DFT results

MoP [P-6m2] was studied in AM05, where its V/N equals 14.0 Å^3/atom. Experiment gives it a volume of 14.35 Å³/atom (diffraction). CaSnN2 [#122] was studied in GGA-PBEsol, where its lowest optical-branch frequency at the BZ center (negative for an imaginary mode) equals 153.8 cm^-1. MoB [I41/amd] (+1.5% shear strain between [110] and [001]) was studied in HSE, where its calculated energy band gap equals 0.00 eV. Experiment gives unstrained MoB (α, I41/amd) a band gap of 0 eV (metallic, no gap). CaAg [#63] was studied in r²SCAN, where its mean density of states in a window of roughly ±0.2 eV centred on EF equals 0.564 states/eV per atom and its mean Fermi speed equals 5.859 10⁵ m/s. Within GGA-PBEsol, NaPS2 [#15] is found to have a lowest optical-branch frequency at the BZ center (negative for an imaginary mode) of -46.04 cm^-1, an average ε∞ of 7.137 and a long-wavelength refractive index n∞ averaged over polarisation directions of 2.671. Within TM, tetragonal Heusler FeRh2Sb is found to have a mean density of states in a window of roughly ±0.2 eV centred on EF of 0.504 states/eV per atom, a mean Fermi speed of 4.318 10⁵ m/s, a spin polarization near the Fermi level of -31.05 % and a highest spin moment of any atom of 2.881 μB. palladium silicide [#225] was studied in HSE, where its mean density of states in a window of roughly ±0.2 eV centred on EF equals 0.259 states/eV per atom and its mean Fermi speed equals 10.53 10⁵ m/s. Within r²SCAN+D3(BJ)-ATM+SOC, ZrIrCu [#63] (pressure: 20 GPa) is found to have a mean density of states in a window of roughly ±0.2 eV centred on EF of 0.510 states/eV per atom. Within GGA-PBEsol, silicon arsenide [#107] (cell parameters taken from GeAs) is found to have a mean density of states in a window of roughly ±0.2 eV centred on EF of 0.231 states/eV per atom, a mean Fermi speed of 13.93 10⁵ m/s, a directionally averaged bare plasma frequency of 7.654 eV, an intraband plasma energy for polarisation parallel to the basal plane of 9.111 eV, an intraband plasma frequency ωp (E ∥ c) of 3.115 eV and a direction-averaged ρλ of 11.65 10⁻¹⁶ Ω m². HgGaAlTe4 [#82] was studied in HSE, where its calculated energy band gap equals 1.85 eV. Ba2Mg2As2O [#139] was studied in HSE, where its electron effective mass equals 0.22 m0. Mg4CuGa [#97] (+1.5% biaxial strain parallel to (100)) was studied in GGA-PBEsol, where its lowest optical-branch frequency at the BZ center (negative for an imaginary mode) equals 110.2 cm^-1. Pb5S4Te [#166] (-2% biaxial strain parallel to (11-20)) was studied in PET-OMat-S (machine-learned potential), where its V/N equals 27.9 Å^3/atom. Within r²SCAN, Zn3CdS4 [#215] is found to have a static dielectric constant of 8.8. Within vdW-DF3-opt1, MoAl [#227] is found to have a mean density of states in a window of roughly ±0.2 eV centred on EF of 0.290 states/eV per atom. Ni2CuAl [#47] was studied in r²SCAN+rVV10, where its E_form equals -0.35 eV/atom. When Ni2CuAl (alloy, Pm-3m) is measured, the formation enthalpy is -155.6 kJ/mol (high-temperature direct reaction calorimetry). Zn4Hg3S6Se [#160] (pressure: 1 GPa) was studied in HSE, where its calculated smallest direct gap equals 0.836 eV. Within r²SCAN, TaZnGe2 [#123] is found to have a basal-plane ρλ of 7.738 10⁻¹⁶ Ω m² and an out-of-plane (c-axis) ρλ product of 9.382 10⁻¹⁶ Ω m². HfWO5 [#38] was studied in MACE-MPA-0 (machine-learned potential), where its lowest optical-branch frequency at the BZ center (negative for an imaginary mode) equals -109.8 cm^-1. HfTi5N6 [#123] was studied in r²SCAN, where its E_form equals -1.92 eV/atom. Within r²SCAN, CdHg3SSeTe2 [#8] is found to have a V/N of 31.4 Å^3/atom. Mg4HgS5 [#160] was studied in r²SCAN, where its calculated energy band gap equals 1.72 eV. CsLi2Sb [#59] was studied in rMS-RPBEl (remark: doubtful: the cell isn't fully relaxed), where its E_form equals -0.56 eV/atom. Hf3Ge3N8 [R-3m] (+3% biaxial strain in the (11-20) plane) was studied in r²SCAN, where its cell length c equals 15.80 Å, its calculated density equals 8.475 g/cm³, its ⟨dNN⟩ equals 2.040 Å, its shortest bond length from Hf to its first coordination sphere equals 2.016 Å, its longest Hf bond length in the first coordination shell equals 2.234 Å and its strain component in the direction normal to (11-20) equals -2.124 %.